DFT (PBEsol) predicts that tetragonal ZnPb2MgSe4 (No. 82) has a formation energy per atom of -0.57 eV/atom.
hybrid DFT (HSE06) predicts that cubic AlPtLi2 (No. 216) has a V/N of 13.6 Å³ per atom. Experimentally, it has a volume of 13.47 Å³/atom (diffraction).
DFT (PBEsol) gives tetragonal Au3SiTe4 (No. 121) a mass per unit volume of 8.109 g/cm³, an average nearest-neighbor distance ⟨d_NN⟩ of 2.619 angstrom, a lattice parameter a of 6.123 angstrom, a lattice parameter c of 12.34 angstrom and an average distance from the Au site to its 4 nearest neighbors of 2.685 angstrom.
rev-vdW-DF2 gives cubic Sc4As3P (No. 221) a calculated electronic band gap of 0.00 eV.